Computed values

| Crystal | Symmetry | Theory | Remark | Result | lab value |
|---|---|---|---|---|---|
| Ti4O | Pmmm, orthorhombic | r2SCAN | - | average atomic basin volume of titanium from Bader analysis 15.2 Å3; average atomic basin volume of oxygen from Bader analysis 9.8 Å3 | - |
| VWMn2 | P4/mmm, tetragonal | r2SCAN | - | imaginary part of the interband dielectric function at 0.5 eV 39; imaginary part of the interband dielectric function at 0.75 eV 31; imaginary part of the interband dielectric function at 1 eV 36; imaginary part of the interband dielectric function at 1.25 eV 31; imaginary part of the interband dielectric function at 1.5 eV 25; imaginary part of the interband dielectric function at 2 eV 19 | - |
| Al2O3 | C2/c | r2SCAN | - | volume per atom 11.6 Å3/atom | Al2O3 (R-3c): volume 8.48 Å³/atom (diffraction) |
| SrZnIn | P-6m2, hexagonal | r2SCAN | - | (ρλ)_max (worst transport axis) 27.6 ×10⁻¹⁶ Ω m² | - |
| Sr2Ir2Zn | Immm, orthorhombic | r2SCAN | - | density of states at the Fermi level 0.45 per eV per atom | - |
| ScPdPtZn | F-43m, cubic | r2SCAN | elastically unstable | stiffness coefficient c11 140 GPa; stiffness coefficient c12 155 GPa; stiffness coefficient c44 61.5 GPa | - |
| HfBr4 | P2/c, monoclinic | r²SCAN+rVV10 | - | energy offset between the first and second valence bands 0.00 eV | - |
| CaPd4AuSn2 | R-3m | r2SCAN | - | width of the energy range where the principal components of Re ε differ in sign 0.00 eV; average imaginary part of the interband relative permittivity (800–2500 nm) 25 | - |